DFT results

With RPBE, we obtain for Fe₂IrPd [P4/mmm, no. 123] (-1.6% (001) biaxial strain) a maximum spin magnetic moment on a single atom of 2.808 μ_B. With r2SCAN meta-GGA, we obtain for ordered In₀.₈₇₅Al₀.₁₂₅N [Cm, no. 8] a formation energy per atom of -0.3 eV atom⁻¹. With GGA-PBE, we obtain for Mg2ZrTiS6 [R3] a formation energy per atom of -1.4 eV atom⁻¹. With GGA-PBEsol, we obtain for ordered Ge₀.₅Si₀.₅O₂ [P4̄2₁m, no. 113] (-1% (001) biaxial strain) a V/N of 8 Å³/atom. Calculations on GeSi7C8 [R3m] with GGA-PBE yield a me* of 0.47 m_e. With GGA-PBE, we obtain for ordered Hf₀.₅Zr₀.₅O₂ [P4̄m2, no. 115] (under 20 GPa) a single-crystal elastic constant C33 of 458.6 GPa, a single-crystal elastic constant C44 of 63.61 GPa, a VRH Poisson's ratio of 0.324, an aggregate compressional wave velocity VP of 6.879 km/s, a polycrystalline transverse sound velocity of 3.509 km/s and an elastic-constant Debye temperature TD of 536.6 K. As measured, CaO (Fm-3m) has a smallest direct gap of 6.88 eV (NaCl structure, 2 K, at X). With GW (G₀W₀@PBE), we obtain for calcium oxide a computed lowest direct band-gap energy E_dir of 6.354 eV. With GGA-PBEsol, we obtain for Pb₂GeTe₃ [P3m1, no. 156] a me* of 0.13 m_e. With HSE06 hybrid DFT, we obtain for cobalt diselenide [Pa3̄, no. 205] (at the lattice parameters of CoTe₂) a magnetization M of 0.3 μ_B/atom. Measurements on unstrained GaP0.8As0.2 (alloy, F-43m) find a band gap of 2.2 eV (300 K). With GGA-PBEsol, we obtain for ordered GaP₀.₈As₀.₂ [R3m, no. 160] (under uniaxial strain of +0.8% in the [11̄00] direction) a computed band gap of 1.2 eV. With r²SCAN+rVV10, we obtain for ZrWO₅ [C2, no. 5] (ordered variant in C2) a V/N of 14 Å³/atom. When SnS (Pnma) is measured, the formation enthalpy is -100 kJ/mol (298 K). With r2SCAN meta-GGA, we obtain for SnS [P63/mmc] (remark: doubtful: it includes the strain energy of another functional's geometry) a formation energy per atom of -0.3 eV atom⁻¹. With HSE06 hybrid DFT, we obtain for HfMo₂TiO₈ [P2/m, no. 10] (under uniaxial strain of +0.5% in the [001] direction) a maximum spin magnetic moment on a single atom of 1.071 μ_B. With GGA-PBEsol, we obtain for Ga3NPAs [P3m1] a V/N of 18 Å³/atom. Calculations on Zn5S4Se [I-4m2] (+1.2% biaxial strain in the (001) plane) with r2SCAN meta-GGA yield a computed lowest direct band-gap energy E_dir of 2.424 eV. Calculations on Pd3Bi2Se2 [C2/m] (+1% biaxial strain in the (010) plane) with GGA-PBEsol yield a V/N of 22 Å³/atom. Calculations on HfSi₃C₄ [P3m1, no. 156] (under 6 GPa) with GGA-PBEsol yield a V/N of 11 Å³/atom. With PET-OMat-S (machine-learned potential), we obtain for FeNiSbCl [P3m1, no. 156] (remark: without LO-TO splitting) a highest-frequency Γ mode without LO–TO splitting of 204 cm-1. Calculations on La-123 (La-123) with LAK (remark: doubtful: it includes the strain energy of another functional's geometry) yield a formation energy per atom of -2.1 eV atom⁻¹. With r2SCAN meta-GGA, we obtain for Ge₂BiSbS₅ [R3m, no. 160] (remark: doubtful: it includes the strain energy of another functional's geometry) a formation energy per atom of -0.2 eV atom⁻¹. With PET-OMAD-S (machine-learned potential), we obtain for ordered Mg₀.₅Zn₀.₅ [Pm3̄m, no. 221] a V/N of 17 Å³/atom. With GGA-PBEsol, we obtain for GaAlB₂N₄ [P3m1, no. 156] (under biaxial strain of -4.5% in the (0001) plane, other dimensions fixed) an avg. NN distance rNN of 1.645 Å, a smallest first-neighbour distance of aluminum of 1.758 Å and a longest Al–X distance (X = first-shell neighbor) of 1.864 Å. Calculations on HfZr2Nb2N5 [R3m] with DFT-LDA yield a N(E) within ~0.2 eV of EF of 0.369 states/eV per atom. Calculations on Ga2AlN3 [P3m1] (+2.4% uniaxial strain along [0001], other dimensions held) with GGA-PBEsol yield an avg. NN distance rNN of 1.935 Å, a smallest first-neighbour distance of gallium of 1.948 Å and a longest Ga–X distance (X = first-shell neighbor) of 1.990 Å.